{"compound": "chalcopyrite magnesium silicon arsenide", "system": "(110) face, 6.3 Å thick layer", "experiment": "bulk MgSiAs2 (I-42d): optical gap = 1.83 eV (at an unstated temperature)", "method": "HSEsol", "calculated smallest direct gap [eV]": 0.917}
{"compound": "NaSi2N3", "space_group": "Cmc21", "system": "(110) surface, 4.8 Å film", "method": "HSE06@PBE", "calculated smallest direct gap [eV]": 4.238}
{"compound": "Zn5S4Te", "space_group": "I-4m2", "method": "HSEsol", "calculated smallest direct gap [eV]": 2.178}
{"compound": "GeSnO4", "space_group": "Cmmm", "system": "(100) face, 13.1 Å thick layer", "method": "GGA-PBE", "calculated smallest direct gap [eV]": 0.673}
{"compound": "Na6SbBi", "space_group": "P-6m2", "system": "(11-20) face, 13.6 Å thick layer", "method": "HSE06+D3(BJ)", "calculated smallest direct gap [eV]": 0.448}
{"compound": "rhombohedral boron nitride", "system": "2D sheet, 3-layer", "experiment": "BN (hexagonal (layered), P63/mmc): smallest direct gap = 6.42 eV (film, 300 K, photocurrent excitation spectroscopy)", "method": "DFT-LDA", "calculated smallest direct gap [eV]": 4.258}
{"compound": "lanthanum tantalate (LaTaO4)", "space_group": "I-4m2", "system": "(100) face, 6.0 Å thick layer", "method": "GGA-PBE", "calculated smallest direct gap [eV]": 2.257}
{"compound": "HZO (HfZrO4)", "space_group": "P2_1", "system": "(001) face, 10.5 Å thick layer", "method": "HSE06@PBE", "calculated smallest direct gap [eV]": 3.680}
{"compound": "AlBN2", "space_group": "P3m1", "system": "(11-20) face, 5.7 Å thick layer", "method": "PBE0@PBE", "calculated smallest direct gap [eV]": 4.257}
{"compound": "MoSSe", "space_group": "P-3m1", "system": "2D sheet, 4-layer", "method": "PBE+D3(BJ)", "calculated smallest direct gap [eV]": 1.601}
{"compound": "InGaAlAs3", "space_group": "Imm2", "system": "(010) face, 4.2 Å thick layer", "method": "GGA-PBE", "calculated smallest direct gap [eV]": 1.335}
{"compound": "zirconium titanate (ZrTiO4)", "space_group": "I-4m2", "system": "(100) face, 5.8 Å thick layer", "experiment": "bulk ZrTiO4 (alloy, Pbcn): band gap = 3.65 eV (diffuse reflectance at room temperature)", "method": "HSEsol", "calculated smallest direct gap [eV]": 4.378}
{"compound": "Bi2TeSe2", "space_group": "C2/m", "system": "sheet, 1 layer", "experiment": "bulk Bi2TeSe2 (alloy, R-3m): band gap = 0.25 eV (ARPES at 10-80 K)", "method": "PBE+D4", "calculated smallest direct gap [eV]": 1.277}
{"compound": "Pb2SSe", "space_group": "R-3m", "experiment": "PbS0.5Se0.5 (alloy, Fm-3m): band gap = 0.33 eV (300 K)", "method": "LDA (VWN)", "calculated smallest direct gap [eV]": 0.152}
{"compound": "fluorite cadmium fluoride", "experiment": "smallest direct gap = 8.4 eV", "method": "r²SCAN", "calculated smallest direct gap [eV]": 4.233}
{"compound": "Pb3SnO4", "space_group": "Pm", "system": "sheet, 1 layer", "method": "PBE+D3(BJ)", "calculated smallest direct gap [eV]": 2.364}